HSE06 fit to orders, Monte Carlo gives pyrochlore Y$_{2}$V$_{2}$O$_{7}$ a HSE06 Curie temperature by total-energy mapping of 36 K. In experiments on Y2V2O7 (Fd-3m), the Curie temperature is 68 K (on a bulk sample). r2SCAN gives an YOsAl(001) slab (space group Imma, No. 74) an electron work function of 3.22 eV. r2SCAN predicts that BaGeO$_{2}$ (space group P$\bar{1}$, No. 2) has a mass density of 5.48 g cm⁻³, a decomposition energy ΔE$_{d}$ (compound minus competing phases) of 75 meV per atom and an E$_{coh}$ per atom of 5.20 eV/atom. r2SCAN+rVV10 predicts that CuAuSe$_{2}$ (space group P4$_{2}$/mmc, No. 131) (spin-restricted) has a formation energy per atom of -0.15 eV/atom. r2SCAN predicts that the (11-1) surface of Ag2TaSbO6 (space group C2/c) has a surface energy per unit area of 0.82 J/m^2. r2SCAN gives a Mg$_{2}$Pd$_{6}$Pt(110) slab (space group P4$_{2}$/mnm, No. 136) a surface energy per unit area of 1.61 J/m^2. r2SCAN, calibrated gives La$_{12}$Fe$_{6}$Sn (space group Im$\bar{3}$, No. 204) (element: Fe) a ⁵⁷Fe isomer shift of -0.40 mm/s. r2SCAN gives CoPb (space group P$\bar{3}$, No. 147) (remark: the magnetic order is undecided) a highest magnetic moment on any atom of 1.90 μB, a saturation magnetic polarisation J$_{s}$ of 0.46 T, an absolute spin polarisation at the Fermi level of 35 % and a FM stabilisation energy against the most favourable competing order of 1 meV per magnetic atom.